Computed values

formula & symmetry & system & theory & remark & computed energy gap [eV] & expt. \\
\hline
FeNi$_3$P$_2$ & C2/c & - & HSE06 & - & 0.00 & - \\
orthorhombic ruthenium diboride (110) surface & - & slab thickness = 7.3 Å & PBEsol & - & 0.00 & bulk RuB2 (orthorhombic layered, puckered boron honeycomb, Pmmn): band gap = 0 eV (metallic, no gap) \\
ScTiP (101) surface & P4/nmm & slab thickness = 13.1 Å & HSE06 & - & 0.00 & - \\
Mg$_2$SeS & Fmm2 & - & HSE06 & - & 3.82 & - \\
Rb$_2$NaRhBr$_6$ & - & thin (10$\bar{1}$0)-oriented layer, ca. 13 Å thick, in the ordered crystal's own setting, outermost Rb sites occupied by Cs & HSE06 & - & 3.20 & - \\
PdGeS$_4$ & P2/m & - & HSE06+D3 & - & 1.20 & - \\
Mn4GaAl & Cmmm & (100) surface, 5.8 Å film & HSE06 & - & 0.00 & - \\
Ba2Sr2P2O & I4/mmm & (100) surface, 7.2 Å film & SG4 & - & 0.00 & - \\
Nb$_3$Al$_2$ (100) surface & P4/mbm & slab thickness = 17.4 Å & r2SCAN & - & 0.00 & - \\
CaMnFeGe2 & I-4m2 & (100) surface, 5.8 Å film & HSE12s & - & 0.00 & - \\
Lu2Au2Sn & P42/mnm & (101) surface, 10.5 Å film & HISS & - & 0.00 & - \\
RaF2 & Fm-3m & - & HSE06 & - & 7.89 & - \\
MgPdAu$_6$ (110) surface & Fmmm & slab thickness = 4.7 Å & PBEsol & - & 0.00 & - \\
PdPtAs4 & P21/c & - & r2SCAN & - & 0.00 & - \\
CsRbAu$_2$ (110) surface & Amm2 & slab thickness = 12.1 Å & HSEsol+SOC & - & 0.83 & - \\
Lu3In3Te5Se & Cm & - & HSE06 & - & 0.74 & - \\
Sc$_2$LiAl$_2$ & P4/mbm & - & HSE12s & - & 0.00 & - \\
tungsten diarsenide (010) surface & Cmc2$_1$ & slab thickness = 11.7 Å & HSE06 & - & 0.00 & - \\
Hf$_2$TaSe$_4$Te$_2$ & C2/m & - & r2SCAN & - & 0.00 & - \\
Nb2WMoC4 & P3m1 & (11-20) surface, 7.4 Å film & HSE06 & - & 0.00 & - \\
MgSn$_5$ & P$\bar{6}$2m & - & LDA & - & 0.00 & - \\
Pb$_3$S$_2$Se (010) surface & P2$_1$/m & slab thickness = 6.0 Å & HSE06 & - & 2.14 & - \\
Mg$_4$Pt$_2$InAl (11$\bar{2}$0) surface & P$\bar{6}$m2 & slab thickness = 4.5 Å & HSE06 & - & 0.00 & - \\
Fe3Al2Si & P63/mmc & (10-10) surface, 4.1 Å film & LDA & - & 0.00 & - \\
Au$_3$Sn$_2$Sb & - & thin (110)-oriented layer, ~13 Å thick, indexed on the ordered crystal's axes & HSE06 & - & 0.00 & - \\
CsMo$_3$Te$_3$ & - & thin (10$\bar{1}$0)-oriented layer, t ≈ 9 Å, outermost Cs atoms replaced with K & HISS & - & 0.00 & - \\
GdCd$_3$ (0001) surface & P6$_3$/mmc & slab thickness = 7.4 Å & HSE06 & - & 0.00 & - \\
TiAu$_4$ & I4/m & - & MS1 & - & 0.00 & - \\
ZrAu$_2$ & - & thin (100)-oriented layer, with a thickness of about 7 Å & HSE06 & - & 0.00 & - \\
AgBS$_2$ & - & thin (100)-oriented layer, ca. 13 Å thick, in the ordered crystal's own setting, outermost S sites occupied by Se & HISS & - & 2.61 & - \\
Cs$_2$NiCl$_5$ & I4mm & - & vdW-DF2 & doubtful: the k-points may have missed a band edge, or a crossing of bands & 0.68 & - \\
TaRh & - & thin (001)-oriented layer, thickness ≈ 11 Å, indexed as {0001} in the underlying hexagonal cell, Cu substituted for the outermost Rh & PBEsol+DMFT & - & 0.00 & - \\